Computed values

CuGaSnSe4 [I-4, No. 82] by r2SCAN+rVV10 → bulk modulus 43 GPa
V3NiH8 [Pm-3m] by DFT (r2SCAN) → volume 6.4 Å³/atom
BaMn3O4 [Cm, No. 8] by r2SCAN+U → volume 14.3 Å³/atom
Hg2VF6 [Imma, No. 74] by r2SCAN+U → largest atomic moment 0.78 μB, magnetisation 0.00 T, lead of parallel spins over the best other order -1 meV per magnetic atom
SiP [R-3m] by hybrid DFT (HSE06) → calculated least direct gap 2.72 eV; vs experiment: SiP (Cmc21): band gap 1.71 eV
HfZr2O6 [C2/c, No. 15] by hybrid DFT (HSE06) → calculated least direct gap 5.95 eV
Ti2Ta [I4/mmm, No. 139] by DFT-PBE → formation energy 0.09 eV/atom
AlB2-type WB2 by DFT (r2SCAN) → density 13.00 g/cm³, cohesive energy 6.83 eV/atom, states at Fermi level 0.429 per eV per atom; vs experiment: WB2 (hexagonal): density 12.75 g/cm³
Hf4NiCu [I422] by DFT-PBE → density 12.62 g/cm³, energy above competing phases 43 meV/atom, cohesive energy 5.86 eV/atom, states at Fermi level 0.95 per eV per atom
SrZrSe3 [Pnma, No. 62] by hybrid DFT (HSE06) → calculated least direct gap 0.74 eV
CuHgAlI6 [C2, No. 5] by r2SCAN+rVV10 → net magnetic moment 0.00 μB/atom
Co3Ni [P63/mmc, No. 194] by DFT (r2SCAN) → volume 10.6 Å³/atom
BaSr2Cl6 [I4/mmm, No. 139] by r2SCAN+rVV10 → volume 33.5 Å³/atom
Fe3Cl8 [P2/m, No. 10] by r2SCAN+rVV10 → calculated band gap 0.00 eV
Co5(PO4)3 [P1, No. 1] by DFT (r2SCAN) → formation energy -1.72 eV/atom
Pb3Tc4O12 [P4/mmm] by DFT-PBEsol → formation energy -1.37 eV/atom
Pt2VGa [I4/mmm] by DFT (r2SCAN) → largest atomic moment 1.94 μB, magnetisation 0.00 T, size of the spin polarisation at Fermi level 0.0 %, lead of parallel spins over the best other order -55 meV per magnetic atom
monoclinic CsSnCl3 by DFT (r2SCAN) → net magnetic moment 0.00 μB/atom
Ca2PbCl6 [P-6] by r2SCAN+rVV10 → net magnetic moment 0.00 μB/atom
La2NiVO6 [P63/mmc, No. 194] by r2SCAN+rVV10 → volume 12.3 Å³/atom
Cs2PbHgTe4 [I-42m, No. 121] by hybrid DFT (HSE06) → calculated band gap 0.60 eV
Ca2ZnSb2 [Ibam, No. 72] by DFT-PBE → net magnetic moment 0.00 μB/atom
FeVF6 [R-3, No. 148] by r2SCAN+U → net magnetic moment 0.38 μB/atom
Ag6V2F9 [C2/c, No. 15] by DFT (r2SCAN) → formation energy -1.97 eV/atom